GeBi2Te4 (space group R-3m, #166), nanosheet, number of layers: 1
functional: HSE06
calculated energy gap: 1.40 eV
lab value: bulk GeBi2Te4 (R-3m): band gap 0.18 eV

NiRu (space group R-3m, #166)
functional: PBE+SOC
DOS near EF (about ±0.2 eV): 1.375 states/eV per atom
average vF: 3.526 10⁵ m/s

BaTi2Sb2S (space group P4/mmm, #123), Va_Ba⁰ defect, 24-atom cell, chemical potentials of the pure elements
functional: PET-OMat-S (machine-learned potential)
E_form: 2.52 eV

wurtzite CdSe (space group P63mc, #186), (10-10)-oriented surface, film 14.9 angstroms in thickness
functional: PBE
calculated smallest direct gap: 1.089 eV
lab value: bulk CdSe (hexagonal, P63mc): band gap 1.7 eV

Al7GaTe3Se3S2 (space group Pm, #6)
functional: r2SCAN
remark: doubtful: it includes the strain energy of another functional's geometry
enthalpy of formation: -0.70 eV atom⁻¹

zinc-blende GaP, (1 1 0)-oriented surface, film 5.8 angstroms in thickness
functional: PBEsol
electron affinity: 5.07 eV
lab value: electron affinity 3.74 eV ((110) face, photoemission ionisation energy less the band gap)

B20 RuSi
functional: LDA
calculated energy gap: 0.20 eV
lab value: band gap 0.26 eV (electrical transport)

fcc Yb (space group Fm-3m, #225)
functional: RPBE
calculated energy gap: 0.00 eV
lab value: band gap 0 eV (a metal, no gap)

GaAlNP (space group R3m, #160), (11-20)-oriented surface, film 10.3 angstroms in thickness
functional: LDA
remark: doubtful: it includes the strain energy of another functional's geometry
surface formation energy: 0.54 J/m²

Mo2S2SeTe (space group P3m1, #156), Va_Se⁰ defect, 24-site supercell
functional: r2SCAN
remark: doubtful
total spin magnetic moment of the cell: 0.125 μB
maximum local spin moment: 0.049 μB

MoRuNi (space group C2/m)
functional: r2SCAN
unit-cell parameter a: 9.612 angstrom
unit-cell edge length b: 2.763 angstrom
lattice constant c: 6.200 angstrom
density ρ: 10.64 g/cc
mean nearest-neighbor separation: 2.569 angstrom
β angle of the conventional unit cell: 104.2 deg

CuHg3S4 (space group Pmm2, #25)
functional: PBEsol
enthalpy of formation: -0.15 eV atom⁻¹

HfPI (space group P3m1, #156)
functional: PBE+D3(BJ)
max. Γ phonon freq. (computed cell): 328.6 1/cm

InGaPAs (space group Pm, #6), (0 1 0)-oriented surface, film 14.2 angstroms in thickness
functional: PBEsol
E_vac − E_VBM: 5.03 eV

SiGe (space group P1), Al substituting for Si (site 3 of 4), 1 in 16
functional: PBE
substitution energy E_sub: 0.60 eV

Al3InAsSb3 (space group R3m), (11-20) surface, 4.3 Å film
functional: rev-vdW-DF2
calculated energy gap: 0.88 eV